{"compound": "titanium orthosilicate", "space_group": "P21", "method": "B3LYP", "calculated band gap [eV]": 6.05}
{"compound": "KPd2O3", "space_group": "R-3m", "method": "GGA-PBE", "volume [Å³/atom]": 17.3, "experimental value": "volume = 16.66 Å³/atom (293 K, diffraction)"}
{"compound": "Zr2AsO", "space_group": "R-3m", "system": "at 7.5 GPa", "method": "revPBE", "mean Fermi velocity [10⁵ m/s]": 4.595}
{"compound": "Sr2SnZrO6", "space_group": "I4/m", "method": "GGA-PBEsol", "calculated band gap [eV]": 4.09}